Simulation summary

According to optB86b-vdW, GaNF (space group C2/m) has a V/N of 19.0 A^3/atom. According to r2SCAN, Sr2Si3 (space group Cmcm) (-2.4% biaxial strain in the (001) plane) has a V/N of 23.9 A^3/atom. According to WC, Ga$_4$PAsSb$_2$ (space group Amm2) (P = 1 GPa) has a V/N of 24.9 A^3/atom. At the TPSS level, B2 NiTi (space group Pm-3m) (at 8 GPa) shows a V/N of 12.7 A^3/atom. Measurements on NiTi (P21/m) at ambient pressure find a volume of 13.68 Å³/atom (diffraction). At the rVV10 level, C$_{22}$H$_4$F$_8$O$_2$ (space group P-1) (P = 6 GPa) shows a V/N of 8.8 A^3/atom. Experimentally, C22H4F8O2 (P-1) at ambient pressure has a volume of 11.08 Å³/atom (296 K, diffraction). According to MS0, Y2SnC (space group P63/mmc) has a V/N of 22.4 A^3/atom. According to SevenNet-0 (machine-learned potential), Co$_2$TaN$_3$ (space group C2/m) has a V/N of 8.8 A^3/atom. At the PBEsol level, TaB (tantalum monoboride) (space group Pnma) shows a V/N of 11.1 A^3/atom. As measured, TaB (Cmcm) has a volume of 11.21 Å³/atom (diffraction). At the PET-MAD-S 1.6 (machine-learned potential) level, orthorhombic BeSiN2 (space group Pna21) (-0.5% biaxial strain in the (010) plane) shows a V/N of 8.2 A^3/atom. In experiments on unstrained BeSiN2 (Pna21), the volume is 8.36 Å³/atom (diffraction). At the EAM (force field) level, beta′-TiCu$_4$ ((001) biaxial strain, ε = +1.5%) shows a V/N of 13.0 A^3/atom. At the OFR2 level, Nb$_5$C$_4$N (space group R-3m) shows a V/N of 11.1 A^3/atom. According to r2SCAN, gupeiite (triiron silicide) has a V/N of 11.1 A^3/atom. As measured, Fe3Si (Fm-3m) has a volume of 11.34 Å³/atom (diffraction). According to vdW-DF2, Mn2CoZnC (space group P4/mmm) has a V/N of 11.9 A^3/atom. According to r2SCAN, baddeleyite-type TaNO (P = 5 GPa) has a V/N of 10.5 A^3/atom. Experimentally, TaNO (P21/c) at ambient pressure has a volume of 10.76 Å³/atom (diffraction). At the PBEsol level, InGa$_6$P$_3$As$_4$ (space group R3m) ((0001) biaxial strain, ε = +2%) shows a V/N of 23.0 A^3/atom. According to PBEsol, Pd$_2$Pt$_6$Zr (space group Imm2) has a V/N of 15.3 A^3/atom.